Calculated properties

Formula, Symmetry, System, Method, Remark, Result, experiment
NdDyBiO4I, "P4mm, no. 99", -, HSE06, 4f levels left out, theoretical direct band gap 3.32 eV, -
Ba2HgS3, "Pnma, no. 62", "temperature: 300, mass of: S, mass: 127.6", "Boltzmann equation in r2SCAN, with S's mass set to 127.6", -, "orientation-averaged phonon thermal conductivity at 300 K from the Boltzmann transport equation using r²SCAN and a modified mass for one element 0.83 W/(m·K); largest eigenvalue of κ_lat (r2SCAN, phonon BTE, T = 300 K, one element's mass altered) 1.12 W/(m·K); κ_lat along the lowest-conductivity axis (T = 300 K, BTE, r²SCAN, mass of one atomic species changed) 0.61 W/(m·K); κL,max/κL,min at 300 K (r²SCAN, BTE, mass of one element modified) 1.83; r2SCAN BTE isotope-pure κph at T = 300 K, averaged over directions, with one element assigned a different mass 0.83 W/(m·K); average phonon linewidth-to-frequency ratio at 300 K from the r2SCAN Boltzmann transport equation with the mass of one element modified 2.92 %", -
CoNi6Cu, "Fm-3m, no. 225", -, r2SCAN, -, shear modulus μ 88 GPa; tensile modulus 232 GPa, -
C15 CaAl2, Fd-3m, -, r2SCAN, -, ρ_calc 2.46 g/cm3; decomposition energy (negative if stable) -27 meV per atom; DOS at the Fermi level 0.42 per eV per atom, density 2.405 g/cm³ (X-ray density)
pseudolyonsite (copper(II) orthovanadate), -, -, r2SCAN+U, -, volume per atom 11 Å³/atom, volume 11.40 Å³/atom (diffraction)
Rh2MoO6, P42/mnm, -, r2SCAN+U, -, B0 261 GPa, -
Mg4TiN4, "P-1, no. 2", -, r2SCAN, -, shear modulus μ 76 GPa; tensile modulus 190 GPa, -
Nb5AlSb2, "I4/mcm, no. 140", -, r2SCAN+rVV10, -, magnetic moment 0.0 Bohr magnetons per atom, -
Zn2AuAlTe4, "I-42m, no. 121", -, r2SCAN+rVV10, -, volume per atom 29 Å³/atom, -
KInSe, "Pmn21, no. 31", -, r2SCAN, -, r2SCAN-calculated ε_inf 6.27, -
WC-type chromium monocarbide, -, -, r2SCAN, -, theoretical Eg 0.0 eV, -
cadmium metaarsenate, "P-31m, no. 162", temperature: 300, "Boltzmann equation in PET-MAD, on a structure that the potential relaxed and DFT didn't", -, "average phonon thermal conductivity at 300 K from Boltzmann transport with an ML potential 12.06 W/(m·K); largest eigenvalue of the κl tensor at 300 K (MLIP + BTE) 14.50 W/(m·K); lattice contribution to the thermal conductivity at 300 K, minimized over direction (Boltzmann equation, ML interatomic potential) 7.19 W/(m·K); lattice thermal conductivity anisotropy ratio κ_max/κ_min at 300 K (BTE, machine-learned potential) 2.02; mean phonon thermal conductivity κph at 300 K for isotopically pure material (Boltzmann transport, machine-learned force field) 12.25 W/(m·K); average fractional linewidth Γ/ω at T = 300 K from the phonon BTE with an ML potential 0.95 %", -
PtBe4Al, P-6m2, (21-30) surface, r2SCAN, -, γ_surf 1.7 J/m^2, -
La5Pd4S, "Immm, no. 71", -, PBEsol, -, shear modulus μ 21 GPa; tensile modulus 57 GPa, -
ZnGa2TiN4, "I-42m, no. 121", -, HSE06, -, theoretical direct band gap 4.51 eV; ρ_calc 5.49 g/cm3; decomposition energy (negative if stable) 43 meV per atom, -
Cu2HgTiSe4, "P-42m, no. 111", "temperature: 600, bands: hse06, carriers: holes, doping: 19", r2SCAN's bands fitted to HSE06's (with spin-orbit coupling), -, SOC-included HSE06 gap of the input bands 1.78 eV, -